First-principles data

Measurements on Lu3InN (Pm-3m) find a volume of 20.39 Å³/atom (diffraction).
Q: What does PBE give for inverse perovskite Lu3InN?
A: The volume is 20.6 Å³/atom.